DFT results

According to DFT (LDA), α-Al2O3 [R-3c] (remark: of the electrons alone, at long wavelengths) has an optical refractive index of 1.80 and an optical birefringence of 0.0111. When it is measured, the refractive index is 1.768 (corundum, at 589.3 nm, birefringent) and the size of the birefringence is 0.008 (corundum, single crystal, visible). According to DFT-PBEsol, tin hexaselenohypodiphosphate (Sn2P2Se6) [P21/c] has a formation energy of -0.25 eV/atom. At the DFT-PBEsol level, CsCl-type IrZr shows a spin moment at the Ir site of 0.00 Bohr magnetons. At the DFT-PBE level, β-Ga2Se3 [Cc] shows an atomic volume of 26.2 Å3/atom. Measurements on it find a volume of 24.56 Å³/atom (diffraction).